DFT results

Al2GaP2As (space group No. 156) / DFT (r2SCAN) / V/N: 21.2 Å^3/atom
ordered Hf0.5Zr0.5TaSi2 (space group No. 25), under +2% of biaxial strain in the (001) plane ({10-10} on the underlying hexagonal axes) / rev-vdW-DF2 / near-Fermi-level density of states (DOS, window half-width ≈ 0.4 eV): 0.466 states/eV per atom
Li2F (space group No. 164), (11-20) slab, 5.8 Å film / RPBE / work function Φ: 2.45 eV
SnSSe (space group No. 156), In-for-Sn substitution (site 5 of 5), 20% In / r²SCAN+D3(BJ) / calculated widest DOS gap near the Fermi level E_F: 0.615 eV / calculated HOMO-LUMO energy gap ΔE_HL: 0.000 eV [measured: SnSSe (alloy, P-3m1): band gap 1.59 eV (nanostructure, diffuse reflectance)]
ordered As2S1.5Se1.5 (space group No. 8), two-dimensional crystal, 1 layer / r²SCAN+rVV10 (remark: doubtful) / E_vac − E_VBM: 5.39 eV
Zr3WRu2Si3 (space group No. 38) / DFT-PBEsol / V/N: 15.8 Å^3/atom
cubic perovskite RbZnF3 (space group Pm-3m), Cd substituting for Zn, 1 in 8 / DFT-PBEsol / ΔE_sub: 0.66 eV
ordered YGa0.5In0.5N2 (space group No. 166) / DFT-PBEsol / V/N: 12.6 Å^3/atom
bismuth sulfide (space group No. 166), two-dimensional crystal, 3 layers / HSE06@PBE / E_vac − E_VBM: 6.49 eV
WMoSe2Te2 (space group P3m1), neutral Se vacancy (next to 3 Mo), 24-atom cell / hybrid DFT (HSE06) (remark: doubtful: the step to a band edge, which was taken from another method's bands, may not hold here) / calculated widest DOS gap near the Fermi level E_F: 0.318 eV / calculated HOMO-LUMO energy gap ΔE_HL: 0.318 eV
CoNiF4 (space group No. 65), neutral Co on the Ni site, 24-atom cell / DFT-PBE / average outward breathing displacement of the defect's nearest neighbours: 0.017 Å / largest displacement of a host atom: 0.028 Å
germanium / SevenNet-0 (machine-learned potential) / V/N: 23.8 Å^3/atom [measured: volume 22.64 Å³/atom (298 K, diffraction)]
MoGe2 (space group Pnma), (100) surface, 12.6 Å film / DFT-PBEsol / near-Fermi-level density of states (DOS, window half-width ≈ 0.2 eV): 0.485 states/eV per atom
GeSSe (space group No. 156) / CHGNet 0.3.0+D3(BJ) (machine-learned potential) / V/N: 20.5 Å^3/atom
RuNiSi4 (space group P4/mmm), (101) surface, 6.4 Å film / DFT-PBEsol / average nearest-neighbor distance: 2.308 Å / geometric slab thickness excluding atomic radii: 4.479 Å / smallest interatomic separation: 2.252 Å
cinnabar (mercury sulfide), (10-10) slab, 11.9 Å film / optB86b-vdW / EA: 4.49 eV